crystal  space group  system  experimental value  theory  volume [Å³ per atom]
BaTaO$_3$  Pm-3m  -  -  PET-OMat-S (machine-learned potential)  14.1
AlGa3P4  P-43m  -1.2% biaxial strain in the (001) plane  -  GFN1-xTB (tight binding)  21.9
IrPt$_2$Ni$_5$Si$_8$  Pm  (001)-plane biaxial strain: +1.2%  -  PET-MAD-S 1.6 (machine-learned potential)  13.2
HfZrSe$_4$  I-4m2  -3% axial strain in the [001] direction  -  DFT-PBEsol  24.6
Fe$_3$Co$_2$Pd$_2$  R3m  -2.4% axial strain in the [0001] direction  -  EAM (force field)  12.4
GaAlAsSb  P3m1  -  -  MACE-MPA-0+D3(BJ) (machine-learned potential)  25.5
Heusler TiCo2Sn  Fm-3m  -  volume = 13.91 Å³/atom (diffraction)  DFT-PBE  14.1
double perovskite Cs$_2$AgInBr$_6$  Fm-3m  -  -  TPSS  34.8